{"compound": "Cd", "space_group": "R-3m", "measured": "Cd (P63/mmc): band gap = 0 eV (a metal, no gap)", "method": "r2SCAN", "calculated band gap [eV]": 0.00}